Calculated properties

At the r2SCAN+U level, Li5Ni4FeO10 in C2/m, #12 shows a volume of 8.5 Å³/atom.

According to r²SCAN, Ca2LaAu6 in P6/mmm, #191 has a volume of 23.3 Å³/atom.

At the r2SCAN+rVV10 level, HoY2Ag3S6 in C2/m, #12 shows a volume of 21.0 Å³/atom.

At the r²SCAN level, CsTeF5 in Pnma, #62 shows a volume of 20.0 Å³/atom.

According to r2SCAN+rVV10, GeI3Br4 in Amm2, #38 has a volume of 39.0 Å³/atom.

According to r²SCAN, Sc4SnGeC in Cmcm, #63 has a volume of 20.1 Å³/atom.

According to r²SCAN, Zn3(PO4)2 in P21/c, #14 has a volume of 11.2 Å³/atom. Experiment gives Zn3(PO4)2 (C2/c) a volume of 12.80 Å³/atom (diffraction).

At the r²SCAN level, Ag3PdSc3O8 in C2/m, #12 shows a volume of 14.2 Å³/atom.

According to r²SCAN, LiTlUS3 in Cmcm has a volume of 24.8 Å³/atom.

According to r²SCAN, LaZnSbO in R-3m has a volume of 22.1 Å³/atom.

According to r²SCAN, RbPuF6 in R-3, #148 has a volume of 17.0 Å³/atom.

According to r²SCAN, Cs3Ag2HP4O14 in P-1 has a volume of 17.0 Å³/atom.